TPSS gives YLuSi2O7 [C2] (-0.8% uniaxial strain along [001]) a cell volume per atom of 13 Å3/atom.

PET-OMAD-S (machine-learned potential) predicts that potassium magnesium fluoride fluoroperovskite has a cell volume per atom of 13 Å3/atom. Experimentally, it has a volume of 12.67 Å³/atom (diffraction).

GGA-PBE gives K2Na3Cl5 [I4/mmm] (remark: doubtful: it includes the strain energy of another functional's geometry) a heat of formation of -1.9 eV per atom.

PBE+rVV10L gives beta-NiZn [Pm$\bar{3}$m] a cell volume per atom of 12 Å3/atom. Experimentally, it has a volume of 12.30 Å³/atom (diffraction).

GGA-PBE predicts that trigonal In$_2$GaNAs$_2$ [P3m1] (P = 4.5 GPa) has a length of lattice vector a of 3.896 Å, a cell parameter along the c axis of 9.949 Å, a crystallographic density D$_x$ of 5.882 g/cm³ and an average nearest-neighbor distance ⟨d$_{NN}$⟩ of 2.351 Å.

SevenNet-0 (machine-learned potential) gives tetragonal RuAg [P4/mmm] a lowest optical phonon frequency at Γ (imaginary shown as negative) of 87.54 cm-1.

GGA-PBEsol predicts that orthorhombic ZnSn$_2$O$_5$ [Cmcm] has an electron band mass of 0.20 m₀.

GGA-PBEsol gives orthorhombic MnNi [Amm2] (under uniaxial strain of +3% in the [010] direction) a net magnetization of 0.0 μ_B/atom.

GGA-PBE gives orthorhombic FeNiB$_2$ [Pmn2$_1$] (-1.2% isotropic strain within the (001) plane) a length of lattice vector a of 3.035 Å, a lattice constant b of 5.139 Å, a cell parameter along the c axis of 4.005 Å, a crystallographic density D$_x$ of 7.238 g/cm³, an average nearest-neighbor distance ⟨d$_{NN}$⟩ of 1.961 Å and a shortest bond length from Fe to its first coordination sphere of 2.039 Å.

PBE+D3(BJ) gives orthorhombic silica [Pna2$_1$] (under uniaxial strain of +3.6% in the [001] direction) an electron band mass of 0.54 m₀. Experimentally, SiO2 (amorphous) has an electron mass of 0.5 m_e (film, tunnelling effective mass, thermally grown thin oxide, Fowler-Nordheim tunnelling).

WC predicts that cubic Mo$_6$GaP [Pm$\bar{3}$] has an electronic DOS in a window of about ±0.2 eV centered on the Fermi energy of 0.439 states/eV per atom.

GGA-PBE gives cubic RbW$_2$O$_6$ [Fm$\bar{3}$m] an electronic DOS in a window of about ±0.2 eV centered on the Fermi energy of 0.148 states/eV per atom.

DFT-LDA gives trigonal GeSc$_4$Te$_7$ [P$\bar{3}$m1] a cell volume per atom of 27 Å3/atom.

rev-vdW-DF2 gives ZrPtS4 [P-1] (remark: doubtful: it includes the strain energy of another functional's geometry) a heat of formation of -1.0 eV per atom.

GGA-PBEsol predicts that orthorhombic CoCu [Pmmn] (at the lattice parameters of PtCu) (remark: doubtful) has a Fermi velocity averaged over the Fermi surface of 2.713 10⁵ m/s.

GGA-PBE predicts that a sheet of platinum disulfide (at the lattice parameters of PtSe$_2$) has an IP of 6.2 eV.

rigid-ion Morse (force field) gives orthorhombic ordered Sn$_{0.25}$Ge$_{0.25}$Si$_{0.5}$O$_2$ [Pmmm] (ε$_{biax}$ = +3% in the (001) plane, all other strains zero) an E$_{strain}$ of 35.41 meV/atom and an average in-plane stress (tensile positive) of 18.49 GPa.

GGA-PBEsol predicts that hexagonal ordered K$_{0.5}$Li$_{0.5}$S [P6$_3$/mmc] has a lowest optical phonon frequency at Γ (imaginary shown as negative) of -77.59 cm-1.

GGA-PBEsol predicts that ferroelectric lithium niobate [R3c] (ε = -3% along [11$\bar{2}$0], all other strain components zero) (remark: doubtful) has an electron band mass of 1.23 m₀.

GGA-PBEsol gives cubic Si$_4$Ge$_3$C [P$\bar{4}$3m] (+2% isotropic strain within the (111) plane) an E$_{strain}$ of 9.745 meV/atom and an average in-plane stress (tensile positive) of 4.265 GPa.

r²SCAN predicts that hexagonal NaCuAs [P6$_3$/mmc] has a calculated bandgap energy of 0.0 eV.

mBJ predicts that tetragonal ordered Sr$_{0.5}$Ca$_{0.5}$PbO$_3$ [I$\bar{4}$2m] has an electron band mass of 0.25 m₀.

GGA-PBE predicts that triclinic Cs$_2$Li$_2$SiO$_4$ [P$\bar{1}$] (-2.4% isotropic strain within the (100) plane) has an electron band mass of 0.46 m₀.

PET-OMat-S (machine-learned potential) gives monoclinic indium disilicate [C2/m] (-1.5% isotropic strain within the (100) plane) a cell volume per atom of 12 Å3/atom. In the lab, unstrained In2Si2O7 (C2/m) shows a volume of 11.89 Å³/atom (300 K, diffraction).